Q: What does HISS give for RhMnNb6 in Pm-3, No. 200?
A: The near-Fermi-level density of states (DOS, window half-width ≈ 0.4 eV) is 0.564 states/eV per atom.

Task: estimate the DFT (PBEsol) result for a (101)-oriented surface of WNb4Ge3 in I4/mcm, No. 140 (11.4 Å film).
Answer: near-Fermi-level density of states (DOS, window half-width ≈ 0.2 eV) 0.523 states/eV per atom

Task: estimate the HSE06 hybrid DFT result for a Pd-on-Ag substitution in Al2Ag3Sr in P6/mmm, No. 191 (1 in 18).
Answer: near-Fermi-level density of states (DOS, window half-width ≈ 0.4 eV) 0.380 states/eV per atom

Q: What does B1WC give for ZnAs2 in Pna21?
A: The calculated band gap is 1.81 eV.
When ZnAs2 (P21/c) is measured, the band gap is 1.05 eV (a direct gap, at an unstated temperature, from exciton absorption spectra).

Q: What does r2SCAN meta-GGA give for neutral N in an interstitial position in vanadium monoboride in Pnma, No. 62 (32-atom cell, V-rich)?
A: The defect formation enthalpy ΔH_f is 2.15 eV.

Task: estimate the v2-sregTM result for Bi2SmLi3 in P-3m1, No. 164.
Answer: near-Fermi-level density of states (DOS, window half-width ≈ 0.2 eV) 1.256 states/eV per atom, spin polarization P close to the Fermi level 83.07 % and max. atomic spin moment m_s 5.297 μB

Task: estimate the r²SCAN+D3(BJ)-ATM result for an Al-on-Ga substitution (site 3 of 4) in Ga9ZnMg2 in P4/mmm, No. 123 (1 in 18).
Answer: near-Fermi-level density of states (DOS, window half-width ≈ 0.4 eV) 0.318 states/eV per atom

Q: What does r²SCAN+rVV10 give for a (100)-oriented surface of ZnCu3Ni4 in I4/mmm, No. 139 (4.0 Å film)?
A: The net spin moment is 0.22 Bohr magnetons per atom.

Q: What does r²SCAN+SOC give for a neutral In-on-Sn antisite in Sn2InMg9 in P4/mmm, No. 123 (24-atom cell, from the pure elements) (remark: doubtful: it includes the strain energy of another functional's geometry)?
A: The defect formation enthalpy ΔH_f is 0.14 eV.

Task: estimate the MVS result for a neutral Nb self-interstitial in Nb2BaLi2O7 in I4/mmm, No. 139 (24-atom cell) (remark: doubtful).
Answer: total spin moment per cell 0.128 μB and max. atomic spin moment m_s 0.060 μB

Task: estimate the HSE06 hybrid DFT result for a (100)-oriented surface of Zn3BeS4 in I-42m, No. 121 (5.2 Å film).
Answer: E_vac − E_VBM 6.82 eV

Q: What does r2SCAN meta-GGA give for a neutral O self-interstitial in ferric vanadate-IV (24-atom cell) (remark: not the ground state)?
A: The maximum host-atom displacement is 0.758 Å.

Q: What does rVV10 give for neutral H in an interstitial position in 2H-vanadium diselenide in P63/mmc, No. 194 (24-atom cell) (remark: doubtful: the moment doesn't fit the electron count, so bands are partly filled on this k-mesh)?
A: The near-Fermi-level density of states (DOS, window half-width ≈ 0.4 eV) is 0.417 states/eV per atom, the spin polarization P close to the Fermi level is -26.08 %, the total spin moment per cell is 6.269 μB and the max. atomic spin moment m_s is 0.916 μB.

Q: What does r2SCAN meta-GGA give for the (100) surface of Hf4TiC5 in I4/m (10.8 Å film)?
A: The mean nearest-neighbour (NN) spacing is 2.200 Å, the z_max − z_min of the slab's atomic positions is 10.16 Å and the smallest interatomic separation is 2.080 Å.

Task: estimate the rVV10 result for a Pb-on-Al substitution in Al2C in P63/mmc, No. 194 (1 in 36) (remark: doubtful: it includes the strain energy of another functional's geometry).
Answer: energy of substitution 3.18 eV

Q: What does r2SCAN meta-GGA give for VMo in Pm-3m?
A: The near-Fermi-level density of states (DOS, window half-width ≈ 0.4 eV) is 0.857 states/eV per atom.